Calculated properties

formula & symmetry & case & functional & remark & result & lab value \\
\hline
TaRu3 & Pm-3m & Au substituting for Ru, 1 in 24 & DFT-PBE & - & lattice constant a 3.904 Å; average bond length at the dopant site (12 nearest neighbors) 2.800 Å; change in cell volume per atom 0.567 % & - \\
Ta (tantalum metal) & No. 229 & (110) facet, 13.9 Å thick & DFT-PBEsol & - & surface energy 2.6 J m⁻² & Ta (bcc, Im-3m): mean surface energy 2.8 J/m² \\
HfNbC2 & Pmmm & Y substituting for Hf, under +0.8% of biaxial strain in the (100) plane ({110} on the underlying cubic axes), 1 in 8 & DFT (LDA) & doubtful: it includes the strain energy of another functional's geometry & substitution energy E_sub 1.7 eV & - \\
ZrSnSiGeO8 & Pmmm & - & DFT-r2SCAN & doubtful: the cell and its end members may not have kept one structure & enthalpy of mixing ΔH_mix from the Pmmm end members Sn2SiGeO8 and Zr2SiGeO8 -0.132 meV/atom & - \\
matlockite-type BaFCl & No. 129 & (100) facet, 6.5 Å thick & PBE0@PBE & - & electron affinity χ 0.7 eV & - \\
NiCo2SiGe & No. 187 & (11-20) facet, 7.6 Å thick & DFT-PBEsol & - & work function Φ 4.9 eV & - \\
Pb4Si5Ge3 & No. 156 & - & DFT-PBEsol & doubtful: it includes the strain energy of another functional's geometry & enthalpy of formation 0.3 eV/atom & - \\
Mo & Im-3m & Mg substituting for Mo, 1 in 32 & DFT (LDA) & - & substitution energy E_sub 0.6 eV & - \\
NiTiTa2O8 & No. 44 & Mo dopant on a Ta site (MoTa) (site 2 of 2), 1/6 substitution & DFT-PBE & - & total spin magnetic moment of the cell 5 μB; maximum site-projected spin moment 1.540 μB & - \\
3R-MoSSe & R3m & - & PBE+D3(BJ) & - & lattice constant a 3.216 Å; c-axis length 18.39 Å; crystal density 6.259 g cm⁻³; ⟨d_NN⟩ 2.444 Å; avg. interlayer spacing 6.130 Å & - \\
GaVGe2 & No. 156 & - & DFT-PBE & - & calculated E_g 0.0 eV & - \\
HfSnSiGeO8 & Cmm2 & - & HSE06@PBE & - & calculated E_g 3.9 eV & - \\
tetragonal Nb4N3 & - & (100) facet, 8.7 Å thick & DFT-PBEsol & - & surface energy 1.9 J m⁻² & - \\
GeSe2 & P-3m1 & sheet, 2 layers & optB86b-vdW & - & work function Φ 5.7 eV & - \\
LiP5 & Pna21 & - & DFT-PBEsol & doubtful: it includes the strain energy of another functional's geometry & enthalpy of formation -0.2 eV/atom & - \\
Ni2GeSi & No. 26 & (010) facet, 5.7 Å thick & DFT-PBEsol & - & work function Φ 4.2 eV & - \\
TiNiSi2 & No. 31 & (100) facet, 5.7 Å thick & vdW-DF-cx & - & work function Φ 4.3 eV & - \\
CoNiSi4 & No. 141 & (110) facet, 3.8 Å thick & DFT-r2SCAN & - & electronic DOS in a window of about ±0.2 eV centered on the Fermi energy 0.452 states/eV per atom & - \\
fluoroperovskite cesium calcium fluoride & - & - & DFT-PBE & - & volume per atom 19 Å^3/atom & - \\
ScGaO3 & No. 161 & Hg dopant on a Ga site (HgGa), 1/8 substitution & DFT-PBE & - & lattice constant a 5.279 Å; c-axis length 14.23 Å; average bond length at the dopant site (6 nearest neighbors) 2.339 Å; change in cell volume per atom 3.839 % & - \\
ScInAl2N4 & No. 6 & - & DFT (LDA) & - & calculated E_g 2.1 eV & - \\
Mn2SbBi & P-6m2 & (11-20) surface, 6.3 Å film & DFT-PBE & - & work function Φ 4.2 eV & - \\
CuPt-ordered In2PAs & No. 160 & (11-20) facet, 10.6 Å thick & DFT-HSE06 & - & calculated E_g 1.5 eV & - \\
ZrSi2-type hafnium disilicide & - & (001) facet, 5.5 Å thick & DFT-PBEsol & - & ⟨d_NN⟩ 2.529 Å; slab thickness between the outermost nuclei 3.837 Å; shortest interatomic distance d_min 2.376 Å & - \\
B2 ScRu & Pm-3m & - & PET-OMat-S (machine-learned potential) & - & volume per atom 17 Å^3/atom & volume 16.43 Å³/atom (diffraction) \\
Mn2CoNi & No. 123 & (110) facet, 4.0 Å thick & DFT (LDA) & - & electronic DOS in a window of about ±0.2 eV centered on the Fermi energy 1.176 states/eV per atom; spin polarisation near the Fermi level 5.35 %; maximum site-projected spin moment 3.649 μB & - \\
rock-salt hafnium monocarbide & - & (001) facet, 9.3 Å thick & DFT (LDA) & - & electronic DOS in a window of about ±0.2 eV centered on the Fermi energy 0.157 states/eV per atom & - \\
K (potassium metal) & - & (110) thin film, ≈11 Å thick, K → Cs substitution at the outermost K sites & PBEsol+D3 & - & calculated E_g 0.0 eV & - \\
RuPd2NiGe2 & No. 115 & (001) facet, 19.5 Å thick & DFT-PBE & - & electronic DOS in a window of about ±0.2 eV centered on the Fermi energy 0.914 states/eV per atom & - \\
TiRuV4W2O20 & No. 6 & - & r2SCAN+rVV10 & - & enthalpy of formation -2.2 eV/atom & - \\
TiSiO4 & Imm2 & - & DFT-HSE06 & - & calculated direct band gap 5.729 eV & - \\
CuPt-ordered In2SbAs & No. 160 & (11-20) facet, 4.5 Å thick & DFT-PBE & - & ⟨d_NN⟩ 2.686 Å; slab thickness between the outermost nuclei 3.135 Å; shortest interatomic distance d_min 2.632 Å & - \\